Calculated properties

Within PET-MAD-S 1.6 (machine-learned potential), Rb2CaH4 (I4/mmm) (-1% biaxial strain in the (110) plane) is found to have a min. optical phonon freq. at Γ (imag. as negative) of 61.17 cm^-1.
TaZrN2 (P-3m1) was studied in PBE, where its average volume per atom equals 11.7 A^3/atom.
Within RPBE+D3, a 2D sheet of SnZnBr6 (+1% biaxial strain in its plane) is found to have an electron affinity (EA) of 5.09 eV.
A 2D sheet of SnO (+1% biaxial strain in its plane) was studied in LDA, where its computed energy band gap equals 2.89 eV.
In4S3Se3 (R32) (-2.4% biaxial strain in the (10-10) plane) was studied in r2SCAN, where its average volume per atom equals 23.5 A^3/atom.
InNaCl4 (R-3m) (at 4.5 GPa) was studied in revTPSS, where its computed energy band gap equals 2.38 eV.
Within r2SCAN, Ni6ZrSi6 (P6/mmm) (+0.75% uniaxial strain along [0001]) is found to have an average transverse strain of -0.200 %.
Within PBEsol, Fe6Ga2C (P4/mmm) is found to have an average volume per atom of 11.0 A^3/atom.
Within PET-OMAD-S (machine-learned potential), WTiSi4 (F222) (-1.6% biaxial strain in the (001) plane) is found to have a strain-induced change in total energy of 7.208 meV atom⁻¹ and an average in-plane stress (tensile positive) of -5.613 GPa.
AlB2-type VB2 was studied in PBEsol, where its electronic density of states near the Fermi level (within about 0.2 eV) equals 0.413 states/eV per atom and its mean Fermi velocity ⟨v_F⟩ equals 4.854 10⁵ m/s.
ScInGaN3 (Imm2) was studied in GW (G₀W₀@PBE), where its computed direct band gap equals 2.204 eV.
Within LDA, YSiGeTaO8 (I-4m2) is found to have a formation energy of -3.01 eV per atom.
Experimentally, Li (P63/mmc) has a volume of 21.34 Å³/atom (78 K, diffraction). Within BLYP, hcp Li (P63/mmc) is found to have an average volume per atom of 19.6 A^3/atom.
In experiments on unstrained TiO2 (P42/mnm), the volume is 10.40 Å³/atom (diffraction). TiO2 (Fd-3m) (+2.4% biaxial strain in the (001) plane) was studied in PBE+U, where its average volume per atom equals 25.9 A^3/atom.
MgPbS2 (Pmmn) (+1% uniaxial strain along [100]) was studied in PBEsol (remark: without LO-TO splitting), where its highest Γ-point phonon frequency equals 269 cm^-1.
Within r2SCAN, Cr2CdB2O7 (Pmn21) is found to have a net magnetic moment μ of 0.50 Bohr magnetons per atom.
When Ag (Fm-3m) is measured, the C44 is 46.1 GPa (single crystal). Ag (Fm-3m) was studied in PBEsol, where its second-order elastic constant C44 equals 53.49 GPa.
Within PBE, AuLiB2C2 (P-3m1) is found to have an average volume per atom of 11.5 A^3/atom.
Within PBEsol, Mg3FeS8 (R-3) (-3% biaxial strain in the (11-20) plane) is found to have a computed direct band gap of 0.728 eV.
Within HSE06, a 2D sheet of Ga2SeS is found to have a computed energy band gap of 2.95 eV.
Cd3SeTe2 (P3m1) was studied in Stillinger-Weber (force field), where its bulk modulus K equals 46 GPa.
Cu2CaSr2Bi2O8 (I4/mmm) was studied in AM05 (remark: doubtful), where its electronic density of states near the Fermi level (within about 0.4 eV) equals 0.169 states/eV per atom.
ThZr2O6 (C2/m) was studied in MACE-MPA-0 (machine-learned potential) (remark: without LO-TO splitting), where its highest Γ-point phonon frequency equals 667 cm^-1.
Within PBE, GeSiO4 (Cmmm) (+1.6% uniaxial strain along [100]) is found to have a conduction-band effective mass of 0.34 mₑ.
YScSi2O7 (C2/m) (C2 order with 67% unlike pairs) was studied in PBE (remark: doubtful: it includes the strain energy of another functional's geometry), where its energy relative to the C2 ordering with 100% unlike pairs equals 0.621 meV atom⁻¹.
ReMo2ZrS8 (P3m1) was studied in LDA (remark: doubtful: it includes the strain energy of another functional's geometry), where its formation energy equals -1.08 eV per atom.
Ru4NbTaTi2 (P4/mmm) (+2% uniaxial strain along [110]) was studied in PBE, where its strain-induced change in total energy equals 2.248 meV atom⁻¹ and its uniaxial stress (tension positive) equals 2.296 GPa.
Within MACE-MPA-0 (machine-learned potential), TaScO4 (Cmmm) (-1% biaxial strain in the (100) plane) is found to have an average volume per atom of 12.0 A^3/atom.
In experiments on HfO2 (monoclinic, P21/c), the band gap is 5.8 eV. Within MS2, t-HfO2 is found to have a computed energy band gap of 4.89 eV.
AlGaInAs3 (Cm) (Cm order with 57% unlike pairs) was studied in PET-OMAD-S (machine-learned potential), where its bulk modulus K equals 60 GPa.
β-NaHSO4 was studied in SCAN, where its conduction-band effective mass equals 0.54 mₑ.
CaNi2B2 (Fddd) was studied in PBE, where its computed gap between occupied and unoccupied bands at the sampled k-points (may overestimate the band gap, reported as 0 below 0.1 eV) equals 0.00 eV.